Computed values

In3GaAsSb3 (#160)
functional: DFT-r2SCAN
remark: without LO-TO splitting
ω_max(Γ): 213 cm^-1

ScCu4Cd (F-43m), +2.4% biaxial strain in the (110) plane, other dimensions held
functional: DFT-PBEsol
minimum optical phonon frequency ω_min at the Γ point (imaginary modes negative): 104.2 cm^-1

intermetallic Cd3Pt4Al (#139)
functional: DFT-PBEsol
minimum optical phonon frequency ω_min at the Γ point (imaginary modes negative): 67.18 cm^-1

Sr2HgO2Br2 (C2/m)
functional: DFT-r2SCAN
electron band mass: 0.49 m_e

GaAl3AsSb3 (#160), +1.5% uniaxial deformation along [1-100]
functional: DFT-r2SCAN
volume: 27.8 A^3/atom

intermetallic Sr2BaAl (#99)
functional: DFT-PBEsol
C13: 12.29 GPa
C33: 20.93 GPa
C44: 13.43 GPa
νH: 0.228
polycrystalline P-wave velocity: 3.052 km/s
aggregate shear-wave velocity VS: 1.812 km/s

Mn6Bi3Se2S (#12)
functional: DFT-r2SCAN
remark: not the ground state
net magnetization: 2.24 Bohr magnetons per atom

AsNO (P-4)
functional: DFT-PBEsol
minimum optical phonon frequency ω_min at the Γ point (imaginary modes negative): 60.42 cm^-1
directionally averaged lattice thermal conductivity κL at 300 K: 11.48 W/m-K
in-plane (⊥ c) lattice thermal conductivity at 300 K: 13.50 W/m-K
lattice contribution to the c-axis thermal conductivity at 300 K: 7.426 W/m-K
average κL at 300 K (isotopically pure): 11.48 W/m-K

AgCuZnSiTe3Se (#1)
functional: DFT-r2SCAN
enthalpy of formation: -0.26 eV per atom

TiVC (titanium vanadium carbide) (#8)
functional: DFT-PBEsol
minimum optical phonon frequency ω_min at the Γ point (imaginary modes negative): 150.1 cm^-1
dimensionless electron–phonon coupling λel-ph: 0.557
electronic mean free path ℓ at 300 K: 1.810 nm

ordered Si0.5Ge0.3Sn0.2 (#160)
functional: DFT-r2SCAN
minimum optical phonon frequency ω_min at the Γ point (imaginary modes negative): 43.09 cm^-1

CsRbTeF6 (#143), +1% biaxial strain in (0001), no Poisson relaxation
functional: DFT-r2SCAN
low-frequency dielectric constant: 8.7

CsNaAsH (#156)
functional: DFT-PBEsol
volume: 27.8 A^3/atom

CaAlSb (I4/mmm)
functional: PET-OMAD-S (machine-learned potential)
C44: 12.60 GPa
νH: 0.321
polycrystalline P-wave velocity: 4.041 km/s
aggregate shear-wave velocity VS: 2.074 km/s
θD from elastic constants: 238.8 K

Pt3Pd6TlCd2 (C2/m)
functional: DFT-r2SCAN
enthalpy of formation: -0.24 eV per atom

La2FeNiO6 (lanthanum iron nickel oxide) (#148)
functional: PET-OMat-S (machine-learned potential)
minimum optical phonon frequency ω_min at the Γ point (imaginary modes negative): 53.07 cm^-1

HfO2 (P42/nmc)
functional: DFT-r2SCAN
remark: doubtful: two programs disagree under PBEsol
directionally averaged lattice thermal conductivity κL at 300 K: 4.289 W/m-K
in-plane (⊥ c) lattice thermal conductivity at 300 K: 4.556 W/m-K
average κL at 300 K (isotopically pure): 4.292 W/m-K
observed: HfO2 (monoclinic, P21/c): thermal conductivity 1.14 W/(m K); HfO2 (phase not stated): thermal conductivity 1.14 W/(m K) (298 to 698 K)

Ge3SSe5 (#156)
functional: r2SCAN+rVV10
C33: 30.89 GPa
C44: 9.13 GPa
νH: 0.261

KLiCdO2 (P3m1)
functional: optB86b-vdW
hole effective mass mh* harmonically averaged over directions: 0.991 m_e

BaRaSr4S6 (C2/m)
functional: r2SCAN+SOC
computed energy gap: 2.69 eV

Ti2MoPd (P4/mmm)
functional: rev-vdW-DF2
electronic density of states near the Fermi level (within about 0.2 eV): 0.685 states/eV per atom
average Fermi velocity: 3.211 10⁵ m/s

intermetallic TiRuCu (#107)
functional: DFT-r2SCAN
ρ: 8.551 g cm⁻³
mean NN distance: 2.591 angstrom
unit-cell edge length a: 3.117 angstrom
c: 8.492 angstrom
average distance from the Ti site to its 10 nearest neighbors: 2.656 angstrom

intermetallic Mg2LaCu (#216)
functional: DFT-r2SCAN
electronic density of states near the Fermi level (within about 0.2 eV): 0.466 states/eV per atom
average Fermi velocity: 3.503 10⁵ m/s

Ca6Pd2SbAu3 (#71)
functional: DFT-r2SCAN
electronic density of states near the Fermi level (within about 0.4 eV): 0.406 states/eV per atom
highest Γ-point phonon frequency of the simulation cell: 215.3 cm^-1
formation energy referenced to the Fm-3m phases of Ca2PdAu and Ca2SbAu: 23.36 meV atom⁻¹

CsInS2 (cesium indium sulfide) (#166)
functional: RPA@r2SCAN
enthalpy of formation: -1.16 eV per atom

Li2TlAlSe4 (lithium thallium aluminum selenide) (#82)
functional: vdW-DF-C09
minimum optical phonon frequency ω_min at the Γ point (imaginary modes negative): 51.76 cm^-1

InGaO3 (indium gallium oxide) (#36), +0.75% uniaxial deformation along [100]
functional: HSE06+D3(BJ)
volume: 12.2 A^3/atom
observed: unstrained InGaO3 (P63/mmc): volume 11.42 Å³/atom (diffraction)

InAu2Sb (R-3m), +0.8% uniaxial strain along [1-100]
functional: PET-OMat-S (machine-learned potential)
remark: doubtful: it relaxed to a cell whose proportions differ from the given one's by over 8%
minimum optical phonon frequency ω_min at the Γ point (imaginary modes negative): 71.44 cm^-1

RbInSe (rubidium indium selenide) (#63), +2% uniaxial deformation along [010]
functional: DFT-r2SCAN
remark: without LO-TO splitting
ω_max(Γ): 181 cm^-1

Cu3S2Se (#160)
functional: DFT-PBEsol
remark: without LO-TO splitting
ω_max(Γ): 334 cm^-1

Ta5TiC3 (tantalum titanium carbide) (#156)
functional: r2SCAN-L
remark: doubtful: it includes the strain energy of another functional's geometry
enthalpy of formation: -0.68 eV per atom

BiGaO3 (bismuth gallium oxide) (#54), +1.5% biaxial strain in (010), no Poisson relaxation
functional: DFT-r2SCAN
mean NN distance: 1.924 angstrom
shortest center-to-vertex distance in the Ga coordination polyhedron: 1.858 angstrom
maximum first-shell Ga–neighbour separation r_max: 1.874 angstrom